Formula & Space group & System & experimental value & Functional & Calculated energy band gap [eV] \\
\hline
Sr$_3$BaO$_4$ & Pm-3m, No. 221 & - & - & hybrid DFT (HSE06) & 3.9 \\
As2O3 & P21 & - & As2O3 (monoclinic, P21/c): band gap 4.0 eV & DD-r2SCANH with spin-orbit coupling & 5.4 \\
AuFe$_8$Se$_{15}$ & P1, No. 1 & - & - & hybrid DFT (HSE06) & 0.3 \\
W$_3$TeO$_{12}$ & P1, No. 1 & - & - & hybrid DFT (HSE06) & 3.4 \\
AcTe$_3$ & Cmcm, No. 63 & - & - & rev-vdW-DF2 & 0.0 \\
tarapacaite (CrK$_2$O$_4$) & - & - & - & r2SCAN+rVV10 & 3.3 \\
HfTi2AlN & Cmcm & - & - & DFT (r2SCAN) & 0.0 \\
SnMgPbO$_3$ & Pnma, No. 62 & no spin & - & DFT (r2SCAN) & 2.3 \\
Cd5TeS4 & I-4m2 & - & CdS0.8Te0.2 (alloy, wurtzite, P63mc): optical gap 2.0 eV (film, direct allowed transition, optical transmission) & G0W0 with spin-orbit coupling & 1.5 \\
θ-TaN & P-6m2 & - & TaN (ε, hexagonal B35): band gap 0 eV (a metal, no gap) & DFT (r2SCAN) & 0.0 \\
NaBO$_2$ & R-3c, No. 167 & - & - & hybrid DFT (HSE06) & 6.0 \\
InAsSe & C2/m, No. 12 & - & - & hybrid DFT (HSE06) & 0.8 \\
AlMg$_2$AgTe$_4$ & I-42m, No. 121 & - & - & HSE06+D3 & 2.9 \\
NaGeN & P6$_3$mc, No. 186 & - & - & hybrid DFT (HSE06) & 2.7 \\
CrCuAs$_2$S$_6$ & C2/c, No. 15 & - & - & hybrid DFT (HSE06) & 1.6 \\
VMgLi$_2$Si$_5$O$_{13}$ & P-1, No. 2 & - & - & DFT (r2SCAN) & 1.7 \\
Zr$_3$HfO$_8$ & I-42m, No. 121 & - & - & hybrid DFT (HSE06) & 5.9 \\
Ba2Ta2O7 & Immm & - & - & G0W0 with spin-orbit coupling & 4.1 \\
Pd$_5$LaGe$_3$ & Cmcm, No. 63 & - & - & DFT (r2SCAN) & 0.0 \\
Ga$_2$Co$_3$Mn$_3$ & Pmmm, No. 47 & - & - & DFT (r2SCAN) & 0.0 \\
pseudowollastonite-type SrGeO$_3$ & C2/c, No. 15 & - & band gap 5.2 eV (optical transmission) & hybrid DFT (HSE06) & 5.3 \\
Al$_2$Sr$_3$O$_6$ & R-3, No. 148 & - & Al2Sr3O6 (Pa-3): band gap 6.3 eV & hybrid DFT (HSE06) & 4.9 \\
HfCuTlSe$_3$ & Cmcm, No. 63 & - & - & r2SCANh & 1.3 \\
SrAl2Te4 & I422 & - & - & hybrid DFT (HSE06) & 2.1 \\
Cu2CdGeTe2S2 & C2 & - & - & hybrid DFT (HSE06) & 1.1 \\
ScFe$_8$Mn$_7$La$_8$Ca$_8$O$_{48}$ & P1, No. 1 & - & - & r2SCAN+U & 0.0 \\
ZnCd$_2$Se$_2$S & Cmc2$_1$, No. 36 & - & - & hybrid DFT (HSE06) & 2.0 \\
RbO$_3$ & P2$_1$, No. 4 & - & - & hybrid DFT (HSE06) & 3.0 \\
SrCaO$_4$ & P4/mmm, No. 123 & - & - & hybrid DFT (HSE06) & 4.8 \\
Pd$_5$Ca$_2$As$_2$ & P4/mmm, No. 123 & - & - & DFT (r2SCAN) & 0.0 \\
TlAsSe3 & P21 & - & - & evGW0 & 1.9 \\
MnMgO$_3$ & R-3, No. 148 & - & - & hybrid DFT (HSE06) & 4.2 \\